1. orthorhombic cesium lead bromide (space group #62): PBE0 calculated band gap 4.42 eV
2. LaYAl2O6 (space group R32), +1.5% biaxial strain in the (10-10) plane, other dimensions held: PBE0@PBE (remark: doubtful: the cells may differ in a second way, such as a distortion that only some of them made, so their differences needn't come from the stated change) calculated band gap 6.92 eV
3. boron nitride (BN) (space group #225): PBE calculated band gap 1.25 eV [measured: BN (phase not stated): band gap = 6.4 eV (300 K, indirect)]
4. PdNi6In5 (space group #44), (001)-plane biaxial strain: +2%, cell clamped out of plane: PW91 calculated band gap 0.00 eV
5. TiMoN2 (space group #164), 15 GPa: revPBE calculated band gap 0.00 eV
6. CLYC (CLYC), uniaxial [110] strain of -1%: HSE06 calculated band gap 6.35 eV [measured: unstrained Cs2LiYCl6 (Fm-3m): band gap = 7.5 eV (estimate from optical spectroscopy)]
7. InGaN2 (space group #8): HSE06@PBE calculated band gap 1.50 eV [measured: In0.5Ga0.5N (alloy, wurtzite, P63mc): band gap = 1.75 eV (film, 295 K, optical absorption)]
8. ScInN2 (space group #10): PBE calculated band gap 1.25 eV
9. Zr2CSi (space group #166), 2 GPa: LAK calculated band gap 0.00 eV
10. Li2TaNbO6 (space group #146), +3% biaxial strain parallel to (0001): HSE06@PBE calculated band gap 5.93 eV
11. PtPdNi2 (space group #12), uniaxial [100] strain of +1%: BLYP calculated band gap 0.00 eV
12. MgZn3O4 (space group #7): PBE calculated band gap 1.17 eV [measured: Mg0.25Zn0.75O (alloy, wurtzite, P63mc): band gap = 3.8 eV (film, 300 K, optical absorption)]